Calculations on SrCa2Sb2 (#164) with LDA (remark: without LO-TO splitting) yield a top zone-centre optical mode of 197 cm^-1.

With LDA, we obtain for PbTe (#194) (remark: without LO-TO splitting) a top zone-centre optical mode of 112 cm^-1. Experimentally, PbTe (rocksalt, Fm-3m) has a highest zone-centre phonon of 31.46 cm⁻¹ (296 K, inelastic neutron scattering).